First-principles data

Crystal & Space group & Case & Theory & Computed direct band gap [eV] & experiment \\
\hline
ScAl2N3 & P3m1 & +3% uniaxial strain along [0001], other dimensions held & PBE & 3.004 & - \\
AlInP2 & P3m1 & using the GaAlP2 cell parameters & PBE0@PBE & 3.429 & Al0.5In0.5P (alloy, F-43m): smallest direct gap = 2.61 eV (film, 6e+17 carriers per cm³, p-type cladding layer in laser structure, photoreflectance) \\
indium antimonide (InSb) & - & using the GaSb cell parameters & vdW-DF-C09 & 0.732 & unstrained InSb (zincblende, F-43m): band gap = 0.18 eV (298 K) \\
LiI & Fm-3m & +1.5% biaxial strain in the (001) plane, other dimensions held & PBEsol & 4.218 & unstrained LiI (NaCl structure, Fm-3m): band gap = 6.1 eV \\
alpha-LiAlO2 & R-3m & at 3 GPa & PBEsol & 6.676 & - \\
antiperovskite Sr3NSb & Pm-3m & on the lattice of Sr3NBi & HSE06@PBE & 1.201 & Sr3NSb (Pm-3m): optical gap = 1.15 eV (at an unstated temperature, by diffuse reflectance, on a powder) \\
NaCl-type potassium bromide & - & - & GW (G0W0@PBE) & 7.090 & band gap = 7.6 eV \\
InBN2 & P-4m2 & - & PBE & 0.674 & - \\
CsSbF6 & R-3 & - & PBE0@PBE & 8.444 & - \\
rock-salt AgBr & Fm-3m & at 4 GPa & HSE06 & 4.065 & AgBr (phase not stated) at ambient pressure: smallest direct gap = 4.44 eV (4.2 K, exciton peak plus binding energy, optical absorption) \\
zinc selenide (ZnSe) & - & - & GW (G0W0@PBE) & 2.140 & band gap = 2.58 eV (298 K) \\
rock-salt CsF & Fm-3m & -2% biaxial strain in the (001) plane & HSE06@PBE & 7.617 & - \\
zincblende aluminum phosphide & F-43m & - & mBJ & 4.221 & smallest direct gap = 3.6 eV (cubic, 4.2 K, at Γ point) \\
Al2InP3 & I-4m2 & - & PBEsol & 1.682 & - \\
sodium telluride (Na2Te) & Fm-3m & at a pressure of 6 GPa & HSE06 & 3.508 & - \\
CO2 & I-42d & - & r2SCAN & 8.838 & - \\